Calculated properties

LDA predicts that HfTi$_{2}$SiO$_{8}$ [Pm, no. 6] (+3% uniaxial strain along [010]) has a volume of 10 Å³ per atom.
GGA-PBE gives TaVSe5 [I4mm] a density of states within about 0.2 eV of the Fermi level of 0.562 states/eV per atom, a spin polarisation near the Fermi level of 38.93 % and a largest spin moment on one atom of 0.925 μB.
GGA-PBE predicts that LiMnPO$_{4}$ (lithium manganese(II) phosphate) [Pnma, no. 62] (-1.2% biaxial strain in the (001) plane) has a longest distance from P to its first shell of neighbours of 1.571 Å and a strain normal to the (001) plane of 0.723 %.
GGA-PBEsol predicts that Hg2ZnTe3 [C2] (+1% uniaxial strain along [001], other dimensions held) has a mean distance to the nearest neighbour of 2.690 Å, a shortest distance from Hg to its first shell of neighbours of 2.732 Å and a longest distance from Hg to its first shell of neighbours of 2.740 Å.
PET-OMat-S (machine-learned potential) predicts that Al3InN4 [Pm-3m] (-3% uniaxial strain along [110]) has a lowest optical phonon at the zone centre (negative if imaginary) of -69.94 cm⁻¹.
GGA-PBE predicts that SnGa2Te4 [I-4m2] (at 4 GPa) has a lattice constant a of 5.841 Å, a lattice constant c of 11.32 Å, a density of 6.608 g/cm³, a mean distance to the nearest neighbour of 2.801 Å and a mean distance from the Ga site to its 6 nearest neighbours of 2.875 Å.
rev-vdW-DF2 gives TiMo$_{3}$Te$_{8}$ [Imm2, no. 44] a density of states within about 0.4 eV of the Fermi level of 0.438 states/eV per atom.
WC predicts that lithium niobite (LiNbO$_{2}$) (+1% biaxial strain in the (0001) plane) has a volume of 10 Å³ per atom. Measurements on unstrained LiNbO2 (P63/mmc) find a volume of 9.66 Å³/atom (diffraction).
GGA-PBEsol gives Ta$_{2}$WTiSi$_{4}$ [Pmm2, no. 25] a density of states within about 0.2 eV of the Fermi level of 0.426 states/eV per atom.
LDA predicts that ordered Si$_{0.5}$Ge$_{0.5}$ [P2$_{1}$/m, no. 11] (+2% biaxial strain in the (001) plane) has a lowest optical phonon at the zone centre (negative if imaginary) of 86.85 cm⁻¹.
r²SCAN gives an atomically thin sheet of CoCl$_{2}$ (cobaltous chloride) a lowest optical phonon at the zone centre (negative if imaginary) of 157.8 cm⁻¹.
GGA-PBEsol predicts that Zn4TeSe2S [P-42m] has a volume of 23 Å³ per atom.
PBE+D3(BJ) predicts that ZnSiN$_{2}$ (zinc silicon nitride) [P-6m2, no. 187] has a density of states within about 0.2 eV of the Fermi level of 0.273 states/eV per atom and a mean Fermi velocity of 5.114 10⁵ m/s.
revTPSS gives KAlF$_{4}$ (potassium aluminium tetrafluoride) [I-4m2, no. 119] a calculated band gap of 6.8 eV.
LDA predicts that ordered TiSi$_{0.5}$Ge$_{0.5}$ [Pmma, no. 51] (+2% biaxial strain in the (010) plane) has a density of states within about 0.2 eV of the Fermi level of 0.663 states/eV per atom and a mean in-plane stress, positive in tension of 2.567 GPa.
HSEsol gives TiO$_{2}$ (titanium(IV) oxide) [P4$_{2}$/nmc, no. 137] a calculated band gap of 3.9 eV. Experiment gives TiO2 (anatase, I41/amd) a band gap of 3.2 eV.
vdW-DF-cx predicts that ordered Sr$_{0.5}$Ca$_{0.5}$F$_{2}$ [P4/nmm, no. 129] (remark: without LO-TO splitting) has a highest zone-center phonon of 409 cm⁻¹.
GGA-PBEsol gives MoReSn$_{2}$Te$_{8}$ [P3m1, no. 156] a calculated band gap of 0.0 eV.
GGA-PBEsol predicts that NbVC [P3m1, no. 156] has a density of states within about 0.2 eV of the Fermi level of 0.577 states/eV per atom and a mean Fermi velocity of 2.377 10⁵ m/s.
LDA gives ZrSiGe2 [Amm2] a formation energy of -0.1 eV per atom.
GGA-PBE gives Mg$_{3}$Zn$_{3}$SSe$_{5}$ [Cm, no. 8] a volume of 25 Å³ per atom.
r²SCAN gives a sheet of Ge2Al2S5 (remark: doubtful: it includes the strain energy of another functional's geometry) a formation energy of -0.7 eV per atom.
GGA-PBEsol predicts that an atomically thin sheet of HfSnZr$_{2}$Te$_{8}$ (remark: doubtful: it includes the strain energy of another functional's geometry) has a formation energy of -0.6 eV per atom.
GGA-PBEsol predicts that a sheet of ZrS2 (+4.8% uniaxial strain in its plane, at right angles to a shortest lattice vector) has an energy relative to the unstrained cell of 19.29 meV/atom and a uniaxial stress, positive in tension of 3.335 N/m.